DFT results

Q: What does PET-OMat-S (machine-learned potential) give for MnGaSe$_{2}$Br (P2/m, #10) (remark: not the ground state)?
A: The average volume per atom is 26 Å^3/atom.

Task: estimate the DFT (LDA) result for ScGe$_{2}$SbS$_{5}$ (P3m1, #156).
Answer: calculated smallest direct gap 0.799 eV

Task: estimate the SevenNet-0 (machine-learned potential) result for InCu$_{3}$O$_{2}$ (Pmma, #51).
Answer: average volume per atom 15 Å^3/atom

Task: estimate the DFT (LDA) result for HgAl$_{2}$CSi (P3m1, #156) (under 3 GPa pressure) (remark: doubtful).
Answer: density of states N(E) averaged over approximately E$_{F}$ ± 0.2 eV 0.364 states/eV per atom

Q: What does DFT-PBE give for hafnium nitride (HfN) (P6$_{3}$/mmc, #194) (+0.5% equibiaxial strain in (0001))?
A: The density of states at the Fermi energy is 0.279 states/eV per atom, the strain energy per atom is 1.019 meV per atom and the ⟨σ$_{∥}$⟩ (tension positive) is 3.040 GPa.

Task: estimate the DFT-PBE result for WAl$_{4}$ (I4/m, #87) (+1.2% equibiaxial strain in (100)) (remark: doubtful: the cells may differ in a second way, such as a distortion that only some of them made, so their differences needn't come from the stated change).
Answer: ρ 6.264 g/cc, average distance from each atom to its closest neighbor 2.676 angstrom, shortest Al–neighbor distance in the first coordination shell 2.633 angstrom, maximum distance from Al to its first-shell neighbors 3.076 angstrom and ε$_{⊥}$ (normal to the (100) plane) -2.340 %
In experiments on unstrained WAl4 (Cm), the density is 6.04 g/cm³ (X-ray).

Task: estimate the DFT-r2SCAN result for GaI$_{3}$O$_{9}$ (P6$_{3}$, #173) (keeping the AlI$_{3}$O$_{9}$ lattice).
Answer: total (electronic + ionic) dielectric constant 9

Q: What does PET-OMat-S (machine-learned potential) give for B$_{5}$NP$_{4}$ (Cm, #8)?
A: The Θ$_{D}$ (elastic) is 1002 K.

Q: What does PBE0@PBE give for MoOS (F$\bar{4}$3m, #216) (+5.4% [001]/[110] shear strain)?
A: The largest on-site spin moment is 1.696 Bohr magnetons.

Q: What does PET-OMat-S (machine-learned potential) give for CoCu$_{5}$Sn$_{6}$ (P$\bar{3}$m1, #164) (under uniaxial strain of -2% in the [1$\bar{1}$00] direction)?
A: The average volume per atom is 19 Å^3/atom.

Task: estimate the rigid-ion Morse (force field) result for MgSiO3 (R3c) (remark: without LO-TO splitting).
Answer: highest optical phonon frequency at Γ 950 cm⁻¹
Experimentally, MgSiO3 (R-3) has a highest zone-centre phonon of 802 cm⁻¹ (powder, 293 K, Raman spectroscopy).

Task: estimate the DFT (LDA) result for Ta6GeSi (Pm-3) (-2% biaxial strain in the (001) plane).
Answer: density of states N(E) averaged over approximately E$_{F}$ ± 0.2 eV 1.003 states/eV per atom

Q: What does DFT-PBE give for SnGe$_{2}$Si$_{3}$N$_{8}$ (Pm, #6) (-1.2% equibiaxial strain in (010)) (remark: without LO-TO splitting)?
A: The highest optical phonon frequency at Γ is 1000 cm⁻¹.

Q: What does GFN1-xTB (tight binding) give for Co$_{2}$NiSi$_{6}$ (P$\bar{3}$m1, #164) (under 8 GPa pressure)?
A: The average volume per atom is 13 Å^3/atom.

Task: estimate the DFT-PBEsol result for PbNi$_{2}$O$_{3}$ (Cmmm, #65) (remark: doubtful).
Answer: average volume per atom 13 Å^3/atom

Q: What does DFT-PBEsol give for VTaC2 (R-3m) (+2.25% uniaxial strain along [0001], other dimensions held)?
A: The density of states N(E) averaged over approximately E$_{F}$ ± 0.2 eV is 0.410 states/eV per atom, the mean Fermi velocity ⟨v$_{F}$⟩ is 4.876 10⁵ m/s, the strain energy per atom is 8.210 meV per atom and the axial stress under uniaxial loading (tensile positive) is 12.47 GPa.

Q: What does PBE+D3 give for SnZn$_{5}$S$_{6}$ (P3m1, #156)?
A: The effective mass of electrons is 0.89 m_0.

Q: What does DFT-PBE give for B1 silver chloride?
A: The average volume per atom is 22 Å^3/atom.
Experiment gives it a volume of 21.33 Å³/atom (diffraction).

Q: What does PW91 give for InGaP$_{2}$ (P3m1, #156) (-0.8% equibiaxial strain in (0001))?
A: The strain energy per atom is 1.368 meV per atom and the ⟨σ$_{∥}$⟩ (tension positive) is -1.149 GPa.

Q: What does GW (G₀W₀@PBE) give for InGa2AlAs4 (Cm) (+1.5% uniaxial strain along [001])?
A: The calculated smallest direct gap is 1.351 eV.

Task: estimate the PET-MAD-S 1.6 (machine-learned potential) result for Pb$_{2}$ZnTe$_{3}$ (I$\bar{4}$m2, #119).
Answer: softest optical mode frequency at q = 0 (negative if unstable) -31.97 cm⁻¹

Q: What does DFT-PBEsol give for Ta$_{3}$WMo$_{3}$ (R3m, #160)?
A: The a-axis lattice constant is 4.501 angstrom, the unit-cell parameter c is 19.45 angstrom, the ρ is 14.81 g/cc, the average distance from each atom to its closest neighbor is 2.725 angstrom, the shortest Mo–neighbor distance in the first coordination shell is 2.683 angstrom and the maximum distance from Mo to its first-shell neighbors is 2.771 angstrom.

Q: What does DFT-PBE give for SrHfSb$_{2}$Te$_{2}$ (P4mm, #99)?
A: The softest optical mode frequency at q = 0 (negative if unstable) is 47.74 cm⁻¹.

Q: What does HSE03 give for Li$_{2}$CoRhO$_{4}$ (C2/m, #12) (-1.5% equibiaxial strain in (100))?
A: The calculated smallest direct gap is 2.874 eV.

Task: estimate the DFT-PBE result for wurtzite beryllium sulfide.
Answer: average volume per atom 15 Å^3/atom

Task: estimate the DFT-r2SCAN result for TiWAl (P$\bar{6}$m2, #187) (under 2.5 GPa pressure).
Answer: density of states at the Fermi energy 0.395 states/eV per atom and mean Fermi velocity ⟨v$_{F}$⟩ 5.386 10⁵ m/s

Task: estimate the DFT-PBE result for Ba$_{3}$HfZr$_{2}$O$_{9}$ (Cmmm, #65) (+1.5% equibiaxial strain in (001)).
Answer: calculated smallest direct gap 3.419 eV

Task: estimate the DFT-PBEsol result for Na$_{4}$CaCS (P$\bar{6}$m2, #187) (+1.5% [11$\bar{2}$0]/[0001] shear strain).
Answer: strain energy per atom 0.136 meV per atom and τ$_{shear}$ 0.134 GPa

Task: estimate the MACE-MPA-0 (machine-learned potential) result for ScInN$_{2}$ (Pmn2$_{1}$, #31) (under uniaxial strain of +1.6% in the [001] direction).
Answer: strain energy per atom 1.034 meV per atom and axial stress under uniaxial loading (tensile positive) 1.378 GPa

Task: estimate the DFT-PBE result for BaPbTi$_{2}$O$_{6}$ (Fm$\bar{3}$m, #225).
Answer: ρ 6.968 g/cc, average distance from each atom to its closest neighbor 2.165 angstrom, a-axis lattice constant 7.996 angstrom and avg. NN distance at the Pb site (12 neighbors) 2.827 angstrom

Q: What does PET-MAD-S 1.6 (machine-learned potential) give for LiCaAlP$_{2}$ (Pmmm, #47)?
A: The average volume per atom is 24 Å^3/atom.

Q: What does DFT (LDA) give for CdHgI$_{4}$ (C2/m, #12)?
A: The softest optical mode frequency at q = 0 (negative if unstable) is 37.00 cm⁻¹.